NbW2MoSe8 (Pmm2)
functional: rev-vdW-DF2
V/N: 20.9 Å3/atom

Mo₃ReS₈ (Imm2), +1% biaxial strain in the (001) plane
functional: LDA
V/N: 17.0 Å3/atom

ordered Mg₀.₅Zn₀.₅O (Cm), at 12 GPa
functional: LDA
V/N: 10.8 Å3/atom

cubic perovskite potassium cadmium fluoride
functional: r²SCAN
V/N: 17.0 Å3/atom
experimental value: KCdF3 (Pnma): volume 16.13 Å³/atom (diffraction)

Sr2ZrTiO6 (I4/m)
functional: rigid-ion Morse (force field)
V/N: 13.1 Å3/atom

SSeZr (P3m1)
functional: PBE+D3(BJ)
V/N: 23.1 Å3/atom

Mn2PBr (Cm)
functional: PBE
V/N: 19.9 Å3/atom

wurtzite gallium phosphide (P6₃mc)
functional: GFN1-xTB (tight binding)
V/N: 22.5 Å3/atom
experimental value: GaP (F-43m): volume 20.24 Å³/atom (diffraction)

Ag (silver)
functional: CHGNet 0.3.0 (machine-learned potential)
V/N: 18.0 Å3/atom
experimental value: volume 17.05 Å³/atom (293 K, diffraction)

ordered Al₀.₇₅Ga₀.₂₅N (Pm3̄m), +1.5% biaxial strain in the (001) plane
functional: MACE-MPA-0+D3(BJ) (machine-learned potential)
V/N: 8.7 Å3/atom

Hg2SSe (P3m1)
functional: PET-MAD-S 1.6 (machine-learned potential)
V/N: 27.9 Å3/atom

Ba₂BiO₆Pb (C2/m)
functional: revPBE
V/N: 17.1 Å3/atom